First-principles data

1. L12 Fe3Pt: PBEsol volume 12.6 Å³ per atom; vs experiment: volume 12.97 Å³/atom (diffraction)
2. Li2SnF6 (P321), +2% biaxial strain in (10-10), no Poisson relaxation: r2SCAN+D3(BJ)-ATM theoretical band gap 6.40 eV
3. TiAu6Zn (P4/mmm): r2SCAN (remark: doubtful: it relaxed to a cell whose proportions differ from the given one's by over 8%) density of states within about 0.2 eV of the Fermi level 0.603 states/eV per atom, spin polarisation near the Fermi level 31.43 %, largest spin moment on one atom 1.150 μB
4. NbMo3SSe7 (P3m1), (0001)-plane biaxial strain: -0.8%: r2SCAN+rVV10 lattice constant a 3.301 Å, lattice constant c 25.96 Å, density 6.544 g/cm³, mean distance to the nearest neighbour 2.520 Å, shortest distance from Nb to its first shell of neighbours 2.567 Å, longest distance from Nb to its first shell of neighbours 2.568 Å
5. K8NaLi3P4 (Imm2): r2SCAN hole mass (harmonic mean over directions) 1.058 m_e
6. Ag3AsO3 (R3c), (0001)-plane biaxial strain: +1.5%: PBEsol electron effective mass 1.30 electron masses
7. HgCdSTe (R3m): PET-MAD-S 1.6 (machine-learned potential) lowest optical phonon at the zone centre (negative if imaginary) 21.23 cm⁻¹
8. BaHSeBr (P63mc): AM05 formation energy -1.46 eV per atom
9. MnFeGe2 (P4/mmm), -0.75% biaxial strain in the (100) plane: PBEsol magnetic moment 0.17 μB per atom
10. ZnTiP2O8 (C2/m): HSE06 theoretical smallest direct gap 3.901 eV
11. MgInAsSe (R3m): r2SCAN hole mass (harmonic mean over directions) 0.183 m_e, shear modulus (Hill average) 22.49 GPa, Young's modulus (Hill average) 59.08 GPa, elastic constant C11 93.19 GPa, elastic constant C12 39.01 GPa
12. NiGe (C2/m): PBEsol density of states within about 0.2 eV of the Fermi level 0.388 states/eV per atom
13. chrysene (C18H12), at p = 0.5 GPa: rVV10 theoretical band gap 2.22 eV; vs experiment: C18H12 (C2/c) at ambient pressure: optical gap 3.3 eV (20 K, transmission EELS)
14. HfPdCuIn (F-43m): HSE06 density of states within about 0.2 eV of the Fermi level 0.261 states/eV per atom, mean Fermi velocity 6.495 10⁵ m/s
15. K2HfTaO6 (I4/mmm): PBEsol density of states within about 0.4 eV of the Fermi level 0.478 states/eV per atom
16. ZrIr2Pt (P4/mmm): LAK density of states within about 0.2 eV of the Fermi level 0.437 states/eV per atom, mean Fermi velocity 5.919 10⁵ m/s
17. Pb2CdV6O18 (R3m): PBE+U largest spin moment on one atom 0.000 μB
18. Zr2InN MAX phase, uniaxial strain ε = +0.5% along [0001]: CHGNet 0.3.0 (machine-learned potential) energy relative to the unstrained cell 0.093 meV/atom, uniaxial stress, positive in tension 0.322 GPa
19. LaCe2Fe3Ge9 (Fmm2): r2SCAN lattice constant a 6.063 Å, lattice constant b 18.20 Å, lattice constant c 9.909 Å, density 7.537 g/cm³, mean distance to the nearest neighbour 2.441 Å, shortest distance from Ge to its first shell of neighbours 2.245 Å
20. Sn2MnTe4 (C2/m), 120° spiral magnetic order: HSE06 largest spin moment on one atom 4.200 μB
21. Zr2W2N3 (C2/m), uniaxial strain ε = -0.8% along [100]: HISS density of states within about 0.2 eV of the Fermi level 0.169 states/eV per atom, energy relative to the unstrained cell 0.846 meV/atom, uniaxial stress, positive in tension -2.922 GPa
22. Ge4Se5S (C2/m): r2SCAN-L density of states within about 0.2 eV of the Fermi level 0.307 states/eV per atom
23. Rh4As4Te3Se (R3): PBEsol theoretical band gap 0.36 eV
24. C2H7N3S2 (P-1): r2SCAN+D3(BJ) formation energy -0.03 eV per atom